DFT (PBEsol) run on HgZnSeTe [C2], P1 order with 67% unlike pairs finished: volume = 28 Å3/atom
hybrid DFT (HSE06) run on Pb4STe3 [R-3m, rhombohedral] finished: calculated band-gap energy = 0.8 eV
PET-OMat-S (machine-learned potential) run on Ir4WMoSi2 [P4/mmm, tetragonal] finished: E_form = -0.4 eV per atom
revTPSS run on Ir6MoNb [P-6m2, hexagonal], +1.6% uniaxial strain along [1-100] (remark: doubtful: the average over energy may be far from the value at the Fermi level itself, and can even change the other way) finished: mean density of states in a window of roughly ±0.2 eV centred on EF = 0.491 states/eV per atom
hybrid DFT (HSE06) run on GaAsS4 [I-4, tetragonal] finished: average electron effective mass = 0.92 m0
hybrid DFT (HSE06) run on Al2Pd5Y [I4/mmm, tetragonal] (remark: doubtful: it includes the strain energy of another functional's geometry) finished: E_form = -1.1 eV per atom
MACE-MPA-0 (machine-learned potential) run on Co4V3TaGe4 [Cm, monoclinic] finished: isotropic aggregate VS = 2.760 km s⁻¹, elastic Debye temperature θD = 389.7 K
PET-OMat-S (machine-learned potential) run on KMnBr6 [R-3] finished: volume = 34 Å3/atom
DFT-LDA run on BeNaAs [P63/mmc, hexagonal], -1% biaxial strain in the (10-10) plane finished: volume = 17 Å3/atom; vs experiment: unstrained BeNaAs (P63/mmc): volume 18.85 Å³/atom (diffraction)
TM run on SnNiAu2 [P4/mmm, tetragonal] finished: mean density of states in a window of roughly ±0.2 eV centred on EF = 0.595 states/eV per atom
revTPSS run on B2 IrAl [Pm-3m], at 12 GPa finished: volume = 13 Å3/atom
QSGW run on ferroelectric LiTaO3 [R3c] finished: calculated smallest direct gap = 6.574 eV; vs experiment: smallest direct gap 4.9 eV (298 K)
DFT-LDA run on PdRb2O2 [Immm, orthorhombic] finished: harmonic mean of the directional hole effective masses = 1.601 m0, G_VRH = 31.73 GPa, Young's modulus E in the Hill approximation = 82.74 GPa, VRH Poisson's ratio = 0.304, longitudinal wave speed cL in a polycrystal = 4.278 km s⁻¹
rVV10 run on C7H5BrO2 [P21, monoclinic] finished: E_form = -0.3 eV per atom
DFT (r2SCAN) run on ZnTa2 [Fmmm, orthorhombic], +2% uniaxial strain along [010] finished: a = 3.511 Å, lattice constant b = 4.401 Å, cell parameter along the c axis = 13.18 Å, volumetric mass density = 13.94 g/cm³, average nearest-neighbor distance ⟨dNN⟩ = 2.783 Å, distance from tantalum to the closest atom in its first coordination shell = 2.783 Å
DFT (PBEsol) run on Lu2S2Te [P-3m1] finished: C33 = 104.3 GPa, C44 = 42.72 GPa, VRH Poisson's ratio = 0.339, longitudinal wave speed cL in a polycrystal = 3.746 km s⁻¹, isotropic aggregate VS = 1.849 km s⁻¹, elastic Debye temperature θD = 213.1 K